DFT results

WC run on Al2FeMn (Fm-3m) finished: net moment = 0.65 μB per atom [experiment: Al2FeMn (alloy, Pm-3m): saturation moment per atom 0.4725 μB (5 K, vibrating sample magnetometry)]